Computed values

Crystal, Space group, System, Theory, Remark, Result, measured
4Hb-TaS2, P63/mmc, "As substituting for S (site 1 of 2), 1 in 24", DFT (r2SCAN), -, D(E) averaged from about 0.4 eV below to about 0.4 eV above EF 0.491 states/eV per atom, -
A15 Mo₃Ir, -, "Hf incorporated on the Mo sublattice (Hf_Mo), 4.17% Hf doping", r²SCAN+D3(BJ)-ATM, doubtful, D(E) averaged from about 0.4 eV below to about 0.4 eV above EF 1.030 states/eV per atom, -
MoCr4, I4/m, -, hybrid DFT (HSE06), "doubtful: the average over energy may be far from the value at the Fermi level itself, and can even change the other way", D(E) averaged from about 0.4 eV below to about 0.4 eV above EF 0.466 states/eV per atom, -
L12 Ni₃Fe, -, "Au incorporated on the Ni sublattice (Au_Ni), sublattice concentration 1/24", r²SCAN+rVV10, -, D(E) averaged from about 0.4 eV below to about 0.4 eV above EF 0.629 states/eV per atom; spin polarization ratio near the Fermi energy -57.93 %; total spin magnetic moment of the cell 41.56 μ_B; maximum local spin moment 3.222 μ_B, -
Sr4Mn3ReSi4, I-42m, -, r²SCAN+rVV10, -, D(E) averaged from about 0.4 eV below to about 0.4 eV above EF 0.485 states/eV per atom; spin polarization ratio near the Fermi energy 1.77 %; maximum local spin moment 3.811 μ_B, -
CaCu3S3, R-3, "neutral Cu-on-S antisite, 28-atom cell", vdW-DF-C09, -, D(E) averaged from about 0.4 eV below to about 0.4 eV above EF 0.575 states/eV per atom, -
tetragonal Ag₃Al₅, P4mm, "neutral Al-on-Ag antisite defect (Al_Ag) (site 2 of 3), 32 atoms per supercell", hybrid DFT (HSE06), -, D(E) averaged from about 0.4 eV below to about 0.4 eV above EF 0.283 states/eV per atom, -
monoclinic InGa₃NAs₃, Pm, -, hybrid DFT (HSE06), -, D(E) averaged from about 0.4 eV below to about 0.4 eV above EF 0.024 states/eV per atom, -
monoclinic Hf₆ZrC₃N₄, C2/m, "neutral C monovacancy (V_C) (site 2 of 2), 42 atoms per supercell", DFT (PBEsol), -, D(E) averaged from about 0.4 eV below to about 0.4 eV above EF 0.241 states/eV per atom, -
tetragonal CaNi₄Sb₂, P4₂/mnm, -, DFT (PBEsol), -, D(E) averaged from about 0.4 eV below to about 0.4 eV above EF 0.856 states/eV per atom, -
Sc2MoAl3, R-3m, "Hf substituting for Sc, 1 in 16", HSEsol, -, D(E) averaged from about 0.4 eV below to about 0.4 eV above EF 0.518 states/eV per atom, -
Co2FeSi, Fm-3m, -, OFR2, -, D(E) averaged from about 0.4 eV below to about 0.4 eV above EF 0.889 states/eV per atom; spin polarization ratio near the Fermi energy -60.22 %; maximum local spin moment 2.881 μ_B, "ordered moment = 2.6 μB (L2_1 full Heusler, for Fe, 300 K, XMCD at L2)"
orthorhombic In₇As₅Sb₂, Immm, -, vdW-DF3-opt1, -, D(E) averaged from about 0.4 eV below to about 0.4 eV above EF 0.534 states/eV per atom, -
monoclinic RuCo₅Ni₄, Pm, -, BEEF-vdW, -, D(E) averaged from about 0.4 eV below to about 0.4 eV above EF 1.083 states/eV per atom; spin polarization ratio near the Fermi energy -43.26 %; maximum local spin moment 1.784 μ_B, -
Hf4Nb2Al3C3, C2/c, "neutral H interstitial, 24-atom cell", HISS, -, D(E) averaged from about 0.4 eV below to about 0.4 eV above EF 0.232 states/eV per atom, -
Zr4AuAg, P4/mmm, -, DFT (PBEsol), -, D(E) averaged from about 0.4 eV below to about 0.4 eV above EF 0.756 states/eV per atom, -
hexagonal AuZn₅, P6̄2m, "Al incorporated on the Zn sublattice (Al_Zn) (next to 3 Au and 9 Zn), 6.67% Al doping", hybrid DFT (HSE06), -, D(E) averaged from about 0.4 eV below to about 0.4 eV above EF 0.180 states/eV per atom, -
hexagonal CoPdNi₂, P6̄m2, "Fe incorporated on the Pd sublattice (Fe_Pd), sublattice concentration 1/9", r²SCAN+rVV10, -, D(E) averaged from about 0.4 eV below to about 0.4 eV above EF 1.001 states/eV per atom; spin polarization ratio near the Fermi energy -69.36 %; maximum local spin moment 3.364 μ_B, -
monoclinic Ta₃W₅C₃N₅, Pm, -, DFT (PBEsol), -, D(E) averaged from about 0.4 eV below to about 0.4 eV above EF 0.454 states/eV per atom, -
hexagonal Hf₃PtCu₂Zn₃, P6̄2m, -, DFT (PBEsol), -, D(E) averaged from about 0.4 eV below to about 0.4 eV above EF 0.703 states/eV per atom, -
orthorhombic Ba₂Zn₄Ga₃Ge, C222, "Cd incorporated on the Ga sublattice (Cd_Ga) (5-fold site), sublattice concentration 1/9", DFT (PBEsol), -, D(E) averaged from about 0.4 eV below to about 0.4 eV above EF 0.450 states/eV per atom, -
D022 VPt3, I4/mmm, -, DFT (PBEsol), -, D(E) averaged from about 0.4 eV below to about 0.4 eV above EF 0.948 states/eV per atom; spin polarization ratio near the Fermi energy 16.87 %; maximum local spin moment 0.506 μ_B, "VPt3 (phase not stated): ordered moment = 1 μB (for V, 1.7 K, atomically ordered)"
monoclinic Mo₄WAl, C2/m, -, DFT (PBEsol), -, D(E) averaged from about 0.4 eV below to about 0.4 eV above EF 0.587 states/eV per atom, -
tetragonal V₂Pt₃, I4/mmm, "Pd incorporated on the Pt sublattice (Pd_Pt) (next to 8 Pt and 4 V), sublattice concentration 1/15", vdW-DF3-opt1, -, D(E) averaged from about 0.4 eV below to about 0.4 eV above EF 0.840 states/eV per atom, -